formula; symmetry; method; atomic volume [Å^3/atom]; expt.
RbFeMo2O8; P-3m1; DFT-HSE06; 18.1; -
NaLiTe; P-62m; HSEsol; 23.9; NaLiTe (Pnma): volume = 25.07 Å³/atom (diffraction)
TiTaMoO6; P-31m; r²SCAN+U; 11.2; -
Ru2TiSb; I4/mmm; DFT-r2SCAN; 15.5; -
Y3Tl; Pm-3m; DFT-r2SCAN; 28.9; -
Lu2CuSe3Cl; R3m; r²SCAN+rVV10; 23.9; -
WMn2FeCo4; P4/mmm; DFT-r2SCAN; 12.2; -
ordered PBr3.5Cl5.5; P1; r²SCAN+D4; 32.7; -
CsKFe4O7; P312; DFT-HSE06; 12.9; -
K2Pb2S3; C2/c; r²SCAN+rVV10; 31.4; -
InO(OH); Pmn2_1; DFT-r2SCAN; 10.0; volume = 9.80 Å³/atom (diffraction)
K2COS2·2H2O; C2; DFT-r2SCAN; 16.0; -
B2SeS2; R32; r²SCAN+rVV10; 27.1; -
CoP4; P2_1/c; DFT-r2SCAN; 14.3; -
Ti3Mn3H; Fd-3m; DFT-r2SCAN; 13.0; -
TiVI6; P-31m; r²SCAN+rVV10; 35.5; -